DFT results

With DFT (r2SCAN), we obtain for the (11-20) surface of Cu5Zr12N18 [P-62m] a surface energy of 1.47 J/m2. Calculations on Cu₂AlBSe₄ [I4̄, #82] with the study of doping limits (r²SCAN, against HSE06's band edges) yield a n-type doping limit below the conduction-band bottom of 1.79 eV and a p-type doping limit above the valence-band top of -0.42 eV. With r²SCAN+rVV10, we obtain for Cd₂ZnBeS₄ [I4̄, #82] a density of 4.36 g/cm³, an energy above competing phases of 20 meV/atom and a cohesive energy of 3.49 eV/atom. With r²SCAN+U, harmonic, we obtain for LaCu₂O₄ [C2/c, #15] a lowest optical phonon at Γ (negative if imaginary) by r2SCAN+U of 134 cm⁻¹, a highest phonon at Γ without the LO shift by r2SCAN+U of 621 cm⁻¹, a lowest phonon among the waves that double the cell (negative if imaginary) by r2SCAN+U of 67 cm⁻¹, a most imaginary phonon (negative, or 0 if there is none) by r2SCAN+U of 0 cm⁻¹, a top of the phonon spectrum by r2SCAN+U of 639 cm⁻¹ and a mean phonon frequency by r2SCAN+U of 327 cm⁻¹. Calculations on FeAl12Mo11O36 [Cm] with r²SCAN+U yield a formation energy of -2.56 eV/atom. Calculations on AgCuGaBS4 [I-4] with r²SCAN+rVV10 yield a density of 4.59 g/cm³, an energy above competing phases of 10 meV/atom and a cohesive energy of 4.15 eV/atom. Calculations on the (01-18) surface of MgCdTe2 [R3m] with r²SCAN+rVV10 yield a surface energy of 0.42 J/m2. Calculations on the PrRu₂B₂(110) surface [Fddd, #70] with DFT (r2SCAN) yield a surface energy of 1.89 J/m2. Calculations on CaMg3AlO4N [R3m] with hybrid DFT (HSE06) yield a calculated least direct gap of 4.51 eV. With DFT (PBEsol), we obtain for Li₂Ni₂B [P4/mbm, #127] a net magnetic moment of 0.00 μB/atom. With DFT (r2SCAN), we obtain for Mg2Ga2O3 [R-3m] a volume of 12.7 Å³/atom. Calculations on the NaWO₃(110) surface [P4/mbm, #127] with DFT (r2SCAN) yield a surface energy of 1.22 J/m2. Calculations on Ta2VO6 [P42/mnm] with hybrid DFT (HSE06) yield a calculated least direct gap of 1.63 eV, a density of 8.11 g/cm³ and an energy above competing phases of -47 meV/atom. Calculations on Nb₃MoN₆ [Pmc2₁, #26] with DFT (r2SCAN) yield a volume of 9.8 Å³/atom. With DFT (r2SCAN), we obtain for the Rh₂FeAl(110) surface [Fm3̄m, #225] a work function of 4.73 eV. With DFT (PBEsol), we obtain for SrMgCdP₂ [P2₁/m, #11] a volume of 22.9 Å³/atom. Measurements on ZnCr2S4 (Fd-3m) find a saturation moment per atom of 0.8571 μB (single crystal, in a saturating field, 1.5 K, pulsed-field magnetisation). Calculations on spinel ZnCr2S4 [Fd-3m] with DFT (r2SCAN) yield a largest atomic moment of 2.77 μB, a magnetisation of 0.56 T and a lead of parallel spins over the best other order of 1 meV per magnetic atom. With DFT (r2SCAN), we obtain for Ti₂TaNb₂O₇(PO₄)₃ [P2/c, #13] a net magnetic moment of 0.00 μB/atom. With DFT (r2SCAN), we obtain for Ni₄In₂RhSbO₁₂ [R3, #146] a shear modulus of 72 GPa and a Young's modulus of 191 GPa. When ZnGeN2 (Pna21) is measured, the volume is 11.40 Å³/atom (diffraction). Calculations on ZnGeN2 [C222] with hybrid DFT (HSE06) yield a volume of 11.3 Å³/atom. With DFT (r2SCAN), we obtain for Ta₃Au [P4/nmm, #129] a shear modulus of 70 GPa and a Young's modulus of 189 GPa. Calculations on NaTaN₂ [R3̄m, #166] with DFT (r2SCAN) yield a density of 8.10 g/cm³, an energy above competing phases of -166 meV/atom and a cohesive energy of 5.77 eV/atom. With DFT (r2SCAN), we obtain for the MgAu₃(001) surface [I4/mmm, #139] a surface energy of 1.14 J/m2. Calculations on RaBa(O₂)₂ [Pnma, #62] with r²SCAN+rVV10 yield a formation energy of -2.09 eV/atom. Calculations on La2Co [I4/mcm] (no spin) with DFT (r2SCAN) yield a formation energy of 0.13 eV/atom. With HSEsol, we obtain for Cs24Sn7Sb2Te23 [P1] a volume of 45.9 Å³/atom. Calculations on Hg3Ti5Br10 [Cm] (start: r²SCAN) with GW (G₀W₀@r²SCAN) yield a calculated band gap of 1.01 eV. In the lab, LiAsO3 (C2/c) shows a density of 3.66 g/cm³ (single crystal, pycnometry). With DFT (PBEsol), we obtain for lithium metaarsenate [C2/m, #12] a density of 3.02 g/cm³ and an energy above competing phases of 118 meV/atom. With DFT (r2SCAN), we obtain for LiTi₁₆Ta₅C₁₄O₉ [Cm, #8] a bulk modulus of 143 GPa. Calculations on TlZnBO₃ [P1̄, #2] with hybrid DFT (HSE06) yield a calculated band gap of 3.84 eV. With r²SCAN+rVV10, we obtain for CsY36N36 [P4/mmm] a volume of 17.0 Å³/atom. With DFT (r2SCAN), we obtain for Ti₂₈CuC₂₄ [R3̄, #148] (non-spin-polarized) a density of 4.84 g/cm³, a cohesive energy of 6.92 eV/atom and a states at Fermi level of 0.216 per eV per atom.